DFT results

ordered Cs$_2$Hg$_{0.5}$Cd$_{0.5}$Te (space group R-3m) by PET-OMAD-S (machine-learned potential) → K$_0$ 13 GPa
TiSiO4 (space group P2), +3% uniaxial strain along [001], other dimensions held by rigid-ion Morse (force field) (remark: without LO-TO splitting) → highest phonon wavenumber at q = 0 (without LO–TO splitting) 1026 cm⁻¹
ordered Ge$_{0.125}$Si$_{0.875}$ (space group R3m), +3% [0001] uniaxial strain, lateral dimensions fixed by Tersoff (force field) → total energy per atom referenced to zero strain 10.27 meV per atom, axial stress under uniaxial loading (tensile positive) 5.295 GPa
HCrSe$_2$ (space group Cmcm) by PET-OMat-S (machine-learned potential) → K$_0$ 54 GPa
CsNiMo$_2$O$_8$ (space group P-3) by PBE+U → E$_{form}$ -1.87 eV atom⁻¹
Mg2SnSiO6 (space group R3) by DFT (PBE) (remark: without LO-TO splitting) → highest phonon wavenumber at q = 0 (without LO–TO splitting) 675 cm⁻¹
CrMoN$_2$ (space group P-3m1), uniaxial strain ε = +1.5% along [1-100] by PET-OMat-S (machine-learned potential) → average volume per atom 9.3 Å³ per atom
ordered Ga$_{0.75}$Al$_{0.25}$P$_{0.25}$As$_{0.75}$ (space group Pm) by DFT (PBEsol) → E$_{form}$ -0.36 eV atom⁻¹
zinc-blende CdTe (space group F-43m), +2.4% uniaxial strain along [110] by bond-order (force field) → total energy per atom referenced to zero strain 2.592 meV per atom, axial stress under uniaxial loading (tensile positive) 1.007 GPa
Pb2TiSnO6 (space group P4/mmm) by PBEsol+U → orientationally averaged effective hole mass (harmonic average) 0.492 m0
NbMo$_2$GeSi$_5$ (space group Cm) by DFT (r2SCAN) → density ρ 6.539 g cm⁻³, mean nearest-neighbor separation 2.620 Å, a 12.19 Å, lattice parameter b 4.588 Å, c 4.609 Å, lattice parameter β (conventional cell) 101.2 °
Ba$_2$BiTaO$_6$ (space group Pmm2), biaxially strained by +1.5% in the (001) plane by HSE06@PBE → calculated E$_g$ 3.05 eV; vs observed: Ba2BiTaO6 (R-3): band gap 3.2 eV (film, 40 nm, optical absorption)
Ge$_3$Si$_2$C (space group Imm2), +3% [001] uniaxial strain, lateral dimensions fixed by GFN1-xTB (tight binding) → density of states within about 0.2 eV of the Fermi energy 0.033 states/eV per atom, total energy per atom referenced to zero strain 6.923 meV per atom, axial stress under uniaxial loading (tensile positive) 3.771 GPa
Cu$_3$Al$_2$ (space group C2/m), biaxially strained by +0.5% in the (001) plane by PET-OMat-S (machine-learned potential) → average volume per atom 13.0 Å³ per atom
ordered Ge$_{0.25}$Si$_{0.75}$O$_2$ (space group Immm), biaxially strained by +3% in the (010) plane by rev-vdW-DF2 → conduction-band effective mass 0.38 m0
AlB$_4$Sb$_5$ (space group R3m) by PET-MAD-S 1.6 (machine-learned potential) (remark: without LO-TO splitting) → highest phonon wavenumber at q = 0 (without LO–TO splitting) 591 cm⁻¹
B$_{12}$PbSn (space group P4/mmm), at p = 3 GPa by DFT (PBE) (remark: doubtful) → orientationally averaged effective hole mass (harmonic average) 0.408 m0
PbSnSTe (space group C2/m), +1% [010] uniaxial strain, lateral dimensions fixed by DFT (LDA) → calculated E$_g$ 0.00 eV
MgZnO2 (space group Cm), P3m1 order by rigid-ion Morse (force field) → average volume per atom 11.8 Å³ per atom
Ga$_6$P$_2$AsSb$_3$ (space group Pmm2) by PBE0 → calculated minimum direct energy gap 1.586 eV
MoAl$_5$ (space group P6$_3$22) by DFT (PBE) → E$_{form}$ -0.25 eV atom⁻¹
MgSn5O6 (space group P3m1) by BLYP (remark: doubtful) → conduction-band effective mass 0.73 m0
strontium titanium trioxide (SrTiO$_3$) (space group P4/mbm) by rSCAN → calculated E$_g$ 2.24 eV; vs observed: SrTiO3 (perovskite): band gap 3.2 eV (approximate value)
NaCsGeCl6 (space group F-43m), -0.8% biaxial strain in the (110) plane by CHGNet 0.3.0 (machine-learned potential) → average volume per atom 31.2 Å³ per atom